First-principles data

compound & case & functional & atomic volume [Å^3/atom] & experimental value \\
\hline
rutile vanadium(IV) oxide & in the ferromagnetic phase & PW91 & 10.0 & VO2 (P42/mnm): volume 9.77 Å³/atom (diffraction) \\